DFT results

## cubic barium lithium hydride (LiBaH3) in No. 221
r2SCAN results
m*e along the lightest axis: 0.43 m₀
electron effective mass in the heaviest direction: 0.43 m₀
electron density-of-states effective mass: 0.88 m₀
CB to CB+1 separation ΔE at the CBM k-point: 2.33 eV
smallest vertical gap to the next band up among states near the conduction band edge: 2.13 eV
hole effective mass in the lightest direction: 0.42 m₀

## tetragonal Li2HgBr4 in No. 121
PBEsol results
E_f: -1.06 eV atom⁻¹

## Nb5Mo4Pd in P4/mmm, wavelength: 633, thickness: 10
r2SCAN results
volume-normalized absorption cross-section of a small spherical particle in water, averaged over λ = 700–1350 nm: 3.0 μm² per μm³
average interband ε2 from 800 to 2500 nm: 64.2

## orthorhombic ordered Sr0.5Ca0.5PdN in No. 47
r2SCAN+rVV10 results
E_f: -0.61 eV atom⁻¹

## tetragonal ordered ThTe0.5Se0.5 in No. 123
r2SCAN results
E_f: -1.38 eV atom⁻¹

## cotunnite-type ZrO2 in Pnma
PBE0 results
theoretical energy gap: 5.25 eV
experimental value: ZrO2 (P21/c): band gap = 5.3 eV

## monoclinic HgCd2Br6 in No. 12
r2SCAN+rVV10 results
mass density: 5.75 g/cc
signed distance to the hull of all other phases (positive above): 8 meV per atom
E_coh per atom: 2.24 eV atom⁻¹

## RuB8O6 in P-3
r2SCAN results
mass density: 2.77 g/cc
signed distance to the hull of all other phases (positive above): 556 meV per atom
E_coh per atom: 6.09 eV atom⁻¹
D(EF): 0.05 per eV per atom